{"formula": "chalcopyrite CdSnP2", "sg": "I-42d", "case": "on the r2SCAN+rVV10 structure", "measured": "band gap = 1.17 eV (chalcopyrite, direct, lowest interband transition A)", "xc": "PBE0", "calculated least direct gap [eV]": 1.80}
{"formula": "iridium disulfide (IrS2)", "sg": "Pnma", "measured": "a = 19.791, b = 3.567, c = 5.624 Å (diffraction, on the paper's own axes)", "xc": "revPBE+D3", "lattice constant a [Å]": 19.641, "lattice constant b [Å]": 3.558, "lattice constant c [Å]": 5.583}
{"formula": "lithium hydroxide (LiOH)", "sg": "P4/nmm", "measured": "formation enthalpy = -484.9 kJ/mol (tetragonal, 298 K)", "xc": "LAK", "energy of formation [eV/atom]": -1.7}
{"formula": "Td-tungsten ditelluride", "xc": "r2SCAN+rVV10, harmonic", "remark": "the same as without the splitting, since it is a metal in r²SCAN+rVV10", "highest phonon at Γ with LO-TO splitting [cm⁻¹]": 240}
{"formula": "BaHgS2", "sg": "Pmc21", "measured": "a = 4.217, b = 14.409, c = 7.335 Å (296 K, diffraction, on the paper's own axes)", "xc": "DFT (PBE)", "lattice constant a [Å]": 4.272, "lattice constant b [Å]": 14.570, "lattice constant c [Å]": 7.433}
{"formula": "wurtzite zinc oxide", "measured": "refractive index = 2.01 (approximate), size of the birefringence = 0.016 (zincite, at 589 nm, uniaxial positive)", "xc": "BLYP", "remark": "of the electrons alone, at long wavelengths", "refractive index": 2.25, "birefringence": 0.0151}
{"formula": "A15 V3Ir", "sg": "Pm-3n", "measured": "Debye temperature = 460 K (calorimetric, specific heat)", "xc": "revPBE", "longitudinal speed of sound [km/s]": 6.15, "transverse speed of sound [km/s]": 3.42, "Debye temperature [K]": 471}
{"formula": "platinum diselenide (PtSe2)", "sg": "P-3m1", "xc": "BEEF-vdW", "energy of formation [eV/atom]": -0.3}
{"formula": "TmPt2", "sg": "Fd-3m", "measured": "volume = 17.97 Å³/atom (diffraction)", "xc": "DFT (PBE)", "volume [Å³/atom]": 19}
{"formula": "FeGe2", "sg": "I4/mcm", "xc": "AM05", "volume [Å³/atom]": 14}
{"formula": "CsCl-type nickel monoaluminide", "measured": "volume = 11.96 Å³/atom (diffraction)", "xc": "BEEF-vdW", "volume [Å³/atom]": 12}
{"formula": "antifluorite K2O", "sg": "Fm-3m", "measured": "formation enthalpy = -86.4 kcal/mol (anti-fluorite, 298 K)", "xc": "revPBE+D3", "energy of formation [eV/atom]": -1.1}